[N12] SnGeSiO6 in P312 (remark: doubtful): hole mass (harmonic mean over directions) = 3.204 m_e
[r2SCAN meta-GGA] wurtzite BeO, -2.25% strain along the [0001] axis, no transverse cell relaxation: mean distance to the nearest neighbour = 1.627 Å, shortest distance from O to its first shell of neighbours = 1.627 Å, longest distance from O to its first shell of neighbours = 1.638 Å
[HSE06 hybrid DFT] Ag2HgSnS2Te2 in C2: volume = 29.1 Å³ per atom
[r2SCAN meta-GGA] orthorhombic BaTiO3: calculated band gap = 2.66 eV [observed: BaTiO3 (P4mm): band gap 3.3 eV (n-type)]
[r2SCAN+D3(BJ)] SiGe3S4Se4 in Imm2: mean distance from Ge to its 4 nearest neighbours = 2.296 Å
[EAM (force field)] Ta4Pt in Fmmm (remark: doubtful: it relaxed to a cell whose proportions differ from the given one's by over 8%): volume = 17.7 Å³ per atom
[DFT (PBEsol)] Sc2AlN3 in Immm: elastic Debye temperature = 924.1 K
[DFT (PBEsol)] In2Ga2PAs3 in R3m: lowest optical phonon at the zone centre (negative if imaginary) = 37.38 cm⁻¹
[rev-vdW-DF2] NaZnSH in R-3m: volume = 16.7 Å³ per atom
[vdW-DF3-opt1] Sc2YGaN4 in R3m: hole mass (harmonic mean over directions) = 0.683 m_e
[rMS-RPBEl] YCu2GeSi in I4mm: volume = 16.2 Å³ per atom
[r2SCAN meta-GGA] RbRuF6 in R-3m: largest spin moment on one atom = 1.839 μB
[rVV10+SOC] MgTlSbCl6 in P312 (remark: doubtful: it relaxed to a cell whose proportions differ from the given one's by over 8%): elastic constant C13 = 16.37 GPa, elastic constant C33 = 18.10 GPa, elastic constant C44 = 9.31 GPa, Poisson's ratio (Hill average) = 0.362, longitudinal speed of sound in a polycrystal = 2.919 km/s, transverse speed of sound in a polycrystal = 1.357 km/s
[DFT-LDA] L12 Fe3Ga in Pm-3m, +4.5% shear strain between [001] and [110]: density of states within about 0.2 eV of the Fermi level = 0.479 states/eV per atom, mean Fermi velocity = 2.887 10⁵ m/s, spin polarisation near the Fermi level = -27.48 %, largest spin moment on one atom = 2.355 μB, energy relative to the unstrained cell = 10.26 meV/atom, shear stress = 6.394 GPa [observed: unstrained Fe3Ga (Fm-3m): ordered moment 1.7 μB (for Fe)]
[DFT (PBEsol)] Zr4AgGa in I422, -0.8% uniaxial strain along [100]: density of states within about 0.2 eV of the Fermi level = 1.101 states/eV per atom, energy relative to the unstrained cell = 0.433 meV/atom, uniaxial stress, positive in tension = -0.769 GPa
[PET-MAD-S 1.6 (machine-learned potential)] In5GaAs6 in P-4m2: volume = 27.5 Å³ per atom
[r2SCAN meta-GGA] La6MnZnN2 in I4/mmm, -1.2% (110) biaxial strain (remark: doubtful): energy relative to the unstrained cell = 1.887 meV/atom, mean in-plane stress, positive in tension = -1.016 GPa
[r2SCAN meta-GGA] MgAg4Sn in F-43m: density of states within about 0.2 eV of the Fermi level = 0.165 states/eV per atom
[PET-OMAD-S (machine-learned potential)] Ta4AlGe in I422: bulk modulus = 184 GPa
[rVV10] Sn2Ge2SeS2Te in Pm: bulk modulus = 28 GPa
[DFT (PBEsol)] TlBiS2 in R-3m (remark: doubtful): mean lattice thermal conductivity at 300 K = 1.309 W/(m K), lattice thermal conductivity across the c axis at 300 K = 1.416 W/(m K), lattice thermal conductivity along the c axis at 300 K = 1.093 W/(m K), mean lattice thermal conductivity at 300 K with a single isotope of each element = 1.309 W/(m K) [observed: thermal conductivity 0.875 W/(m K) (300 K)]
[HSE06 hybrid DFT] Ca2Cu3Si in R-3m (remark: without LO-TO splitting): highest zone-center phonon frequency = 249 cm⁻¹
[r2SCAN meta-GGA] MgHgTe2 in Pmn21 (remark: without LO-TO splitting): highest zone-center phonon frequency = 263 cm⁻¹
[DFT-LDA] NaBiSeTe in R3m: formation energy = -0.62 eV per atom
[DFT-LDA] GeSeSO8 in Cm: volume = 12.8 Å³ per atom
[r2SCAN+rVV10] RbLaPbF6 in P3: volume = 15.8 Å³ per atom
[DFT (PBEsol)] CsTlIn2Cl4 in P2/m: shear modulus (Hill average) = 6.45 GPa, Young's modulus (Hill average) = 17.55 GPa, Poisson's ratio (Hill average) = 0.360, longitudinal speed of sound in a polycrystal = 2.592 km/s, transverse speed of sound in a polycrystal = 1.213 km/s
[r2SCAN meta-GGA] Al3InN2PAs in Pmm2: density = 4.159 g/cm³, mean distance to the nearest neighbour = 2.095 Å, lattice constant a = 3.503 Å, lattice constant b = 7.336 Å, lattice constant c = 5.122 Å, mean distance from In to its 2 nearest neighbours = 2.310 Å
[r2SCAN+D3(BJ)] Ga7AlTe8 in P3m1, on the lattice of Ga7AlSe8: lowest optical phonon at the zone centre (negative if imaginary) = 20.74 cm⁻¹
[r2SCAN meta-GGA] ScGa3Al4N8 in P3m1: mean electron effective mass = 1.04 electron masses
[r2SCAN meta-GGA] K4AuHCl2 in P2/m: volume = 31.3 Å³ per atom
[r2SCAN+D3(BJ)-ATM] ZrWAlC in P-3m1: density of states within about 0.2 eV of the Fermi level = 0.324 states/eV per atom